Computed values

LiInSe2 in No. 156; GGA-PBEsol (remark: without LO-TO splitting); top optical phonon: 400 cm⁻¹
ordered Sb0.5P1.5Ga0.75Al0.25 in No. 1; PET-OMat-S (machine-learned potential) (remark: without LO-TO splitting); top optical phonon: 402 cm⁻¹
BN in No. 216, +2.4% [110] uniaxial strain; MACE-MPA-0+D3(BJ) (machine-learned potential) (remark: without LO-TO splitting); top optical phonon: 991 cm⁻¹ [expt.: unstrained BN (zinc blende (cubic), F-43m): highest zone-centre phonon 1056 cm⁻¹ (Raman scattering)]
S in P3221, at 3 GPa; PBE+D3(BJ) (remark: without LO-TO splitting); top optical phonon: 436 cm⁻¹ [expt.: S (Fddd) at ambient pressure: highest zone-centre phonon 476.8 cm⁻¹ (vibrational spectroscopy below 20 K)]
MnP-type NiSi in No. 62, under 15 GPa pressure; GGA-PBEsol (remark: without LO-TO splitting); top optical phonon: 446 cm⁻¹ [expt.: NiSi (Pnma): highest zone-centre phonon 398 cm⁻¹ (film, Raman scattering at room temperature)]
hexagonal CdS, -0.8% (0001) biaxial strain; GGA-PBE (remark: without LO-TO splitting); top optical phonon: 284 cm⁻¹ [expt.: CdS (F-43m): highest zone-centre phonon 246 cm⁻¹ (film, 4.1 nm, 100 K, in situ resonant Raman)]
WO3 in No. 221, +1.5% (001) biaxial strain; BLYP (remark: without LO-TO splitting); top optical phonon: 557 cm⁻¹
HgBe2S2Se in No. 44; SevenNet-0+D3(BJ) (machine-learned potential) (remark: without LO-TO splitting); top optical phonon: 516 cm⁻¹